* intermetallic Co3NiCu3In (space group P-6m2): LDA (VWN) computed E_gap 0.0 eV
* SiGe (space group P-6m2), +1.6% biaxial strain in the (0001) plane: GW (G0W0 from PBE) computed E_gap 0.8 eV [lab value: Si0.5Ge0.5 (alloy, amorphous): optical gap = 1.43 eV (film, hydrogenated a-Si,Ge:H, about 50 at.% Ge, magnetron sputtered, Tauc plot)]
* GeSiO4 (space group Cmmm), +3% biaxial strain in the (001) plane, other dimensions held: PBEsol+D3(BJ) computed E_gap 2.3 eV
* arsenic trisulfide (As2S3), two-dimensional (2D) nanosheet, +2% uniaxial strain in its plane, at right angles to a shortest lattice vector: PBEsol+D3(BJ) computed E_gap 2.2 eV
* strontium lead tin oxide SrPbSn2O6 (space group P4/mmm): HSE06@PBE computed E_gap 3.2 eV
* Sn2SSe (space group Pmn2_1): GW (G0W0 from PBE) computed E_gap 1.0 eV
* fluorite-type barium chloride, +1.5% uniaxial strain along [001], other dimensions held: LDA computed E_gap 5.2 eV
* tantalum pentoxide (Ta2O5) (space group I4/mmm): GGA-PBEsol computed E_gap 1.6 eV [lab value: Ta2O5 (Amm2): band gap = 4.0 eV (powder, diffuse reflectance)]